DFT results

| Compound | Theory | Volume [Å³/atom] | lab value |
|---|---|---|---|
| B1 CsF | PBEsol | 26 | volume 27.11 Å³/atom (diffraction) |